Calculated properties

Formula	Space group	Case	observed	Method	Remark	Theoretical band-gap energy [eV]
cubic CaCl2	Fm-3m, cubic	-	CaCl2 (Pnnm): band gap = 10.5 eV (single crystal, XPS and quantum yield)	CAM-B3LYP	-	9.26
B1 SSc	-	-	band gap = 0 eV (metallic, no gap)	M06-SX	-	0.00
cubic MoNb	Pm-3m, cubic	-	-	r²SCAN	-	0.00
monoclinic BGa2InPSb3	Cm, monoclinic	-	-	LDA	-	0.00
trigonal Mg3O4Zn	P3m1, trigonal	-	-	rMS-RPBEl	-	2.30
rhombohedral AlAs4B3	R3m, rhombohedral	P = 10 GPa	-	HSE	doubtful	0.27
rhombohedral O2PdRh	R-3m, rhombohedral	uniaxial ε_[11-20] = -3%, ε⊥ = 0	unstrained O2PdRh (R-3m): band gap = 0 eV (metallic, no gap)	GGA-PBEsol	-	0.00
orthorhombic AlGaMn4	Cmmm, orthorhombic	-	-	SCAN+rVV10	-	0.00
trigonal Ag2As2BaSr	P-3m1, trigonal	-	-	HSE	-	0.52
LiYPdGe	F-43m	-	-	HSE12s	-	0.49
monoclinic As2BiSc6Se3	C2/m, monoclinic	-	-	HISS+SOC	-	0.00
tetragonal Ge3Si2	I41/amd, tetragonal	-	Si0.4Ge0.6 (alloy, amorphous): optical gap = 1.53 eV (film, hydrogenated (about 10 at.% H), E04 gap (absorption 10^4 cm-1), photothermal deflection spectroscopy)	HISS	-	1.17
rhombohedral AlCuS2	R-3m, rhombohedral	-	AlCuS2 (chalcopyrite, I-42d): band gap = 3.35 eV	GGA-PBEsol	-	1.32
Fr2Tl2I3Br	Pm	-	-	HSE	-	3.76
orthorhombic Ru2TaW3	Cmmm, orthorhombic	-	-	rVV10	-	0.00
orthorhombic Cl3KZn	Cmc21, orthorhombic	-	-	RS-DDH	-	7.33
orthorhombic Pb2SeTe	Pmm2, orthorhombic	+2.4% [010] uniaxial strain	unstrained PbSe0.5Te0.5 (alloy, Fm-3m): band gap = 0.3 eV (300 K, optical gap)	HISS	-	0.88
BeHgGe2P4	I-4	-	-	r²SCAN+D3(BJ)	-	1.15
ThOHBr	R-3m	-	-	r²SCAN+D3(BJ)	-	3.71
rhombohedral AsGaSZn	R3m, rhombohedral	biaxially strained by +1.5% in the (0001) plane	-	r²SCAN	-	1.43
monoclinic AlIn2PSb2	Cm, monoclinic	P = 1 GPa	-	mTASK	-	1.36
hexagonal BaCdGa	P63/mmc, hexagonal	-	-	LDA	-	0.00
tetragonal Co2PdPt	P4mm, tetragonal	-	-	WC	-	0.00
rhombohedral GdO2Sc	R-3m, rhombohedral	-	-	optB86b-vdW+U	-	0.00